First-principles data

SrMg3SiN4 [Cm] by HSE → volume 12.5 Å³/atom; vs expt.: SrMg3SiN4 (I41/a): volume = 12.40 Å³/atom (293 K, diffraction)
TiNb2C2 [R-3m] by r²SCAN → volume 12.5 Å³/atom
Ti3Mn [Fm-3m] by r2SCAN+rVV10 → volume 16.3 Å³/atom
Y8C3N [R-3m] by r2SCAN+rVV10 → net magnetic moment 0.11 μB/atom
NaSbS2 [C2/m] by HSE → highest vibration at Γ, without the longitudinal shift, in HSE06 334 cm⁻¹
Zn2NI [Pnma] by r²SCAN → volume 19.8 Å³/atom
scheelite strontium tungsten oxide [I4_1/a] by HSE → theoretical least direct gap 6.07 eV, theoretical band gap with spin-orbit coupling 6.03 eV
Y2TeS2 [P-3m1] by HSE06+D3 → volume 25.2 Å³/atom
CaRu2IrB2 [Cmmm] by r²SCAN → net magnetic moment 0.00 μB/atom
Rh4GeAs3 [Pm], (10-1) facet by r²SCAN → surface energy 1.22 J/m2
ZrTaC2 [P4/mmm] by r2SCAN with the coupling to phonons → Sommerfeld coefficient γ in r2SCAN 4.25 mJ/(mol K²)
Mg4MnTiO8 [P2/m] by r2SCAN+U → volume 10.6 Å³/atom
potassium tetrafluoropalladate(II) [C2/m], (100) facet by r2SCAN+rVV10 → surface energy 0.34 J/m2
MgHg2Se2S [Cmc2_1] by HSE → net magnetic moment 0.00 μB/atom
Ca2YbO3 [P-3m1] by r²SCAN → net magnetic moment 0.00 μB/atom
SrCa2Mg [P4mm] by r²SCAN → phonon-limited resistivity at 300 K along the best direction in r2SCAN, with any correction for spin-orbit coupling 14.55 μΩ cm
AgInSeS [I2_12_12_1] by TASK → theoretical excess of the least direct gap over the band gap in TASK 0.00 eV
uranium difluoride dioxide [R-3m], carriers: electrons, level: amset-hse06, length: 12, thickness: 3, oxide: 0.7, gates: 2, supply: 0.6, off: -8, mobility: 1.22 by a transistor's simulation (drift-diffusion, with an input set by hand) (remark: with a chosen input) → on-current of the n-type transistor 38.1 μA/μm, subthreshold swing of the n-type transistor 71 mV per decade, drain-induced barrier lowering of the n-type transistor 43 mV/V
β-niobium subnitride, (10-11) facet by r²SCAN → work function 3.38 eV
Sc8CN3 [R-3m] by r²SCAN → net magnetic moment 0.00 μB/atom
Ti4NbCo5 [P4/mmm], (111) facet by r²SCAN → surface energy 2.52 J/m2
KSnO2 [P-1] by DD-RSH-CAM with spin-orbit coupling → theoretical band gap 4.79 eV
Th5Ge4Se [Immm], (001) facet by r²SCAN → work function 2.66 eV
Sr2Ge3O8 [P2_1/c] by r2SCAN0 → net magnetic moment 0.00 μB/atom
SiSeS [P2_1/c], (100) facet by r²SCAN → ionization energy 6.48 eV
zinc chromate(VI) [Cmcm], (011) facet, spin polarization neglected by r2SCAN+rVV10 → ionization energy 7.95 eV
Na2HgF6 [Pnnm] by r²SCAN → theoretical band gap 1.25 eV
SrZnO2 [Pmc21] by HSE → electronic permittivity 3.52, lowest optical vibration at Γ 107 cm⁻¹, highest vibration at Γ, with the longitudinal shift 621 cm⁻¹
columbite-type magnesium metaniobate by r²SCAN → bulk modulus 150 GPa
LaPt5 [P6/mmm] by r²SCAN → shear modulus 77 GPa, Young's modulus 205 GPa
CaPbTe2 [P4/mmm], (110) facet by r²SCAN → surface energy 0.28 J/m2
Mg3In2Se6 [R-3m] by r2SCAN+rVV10 → volume 24.6 Å³/atom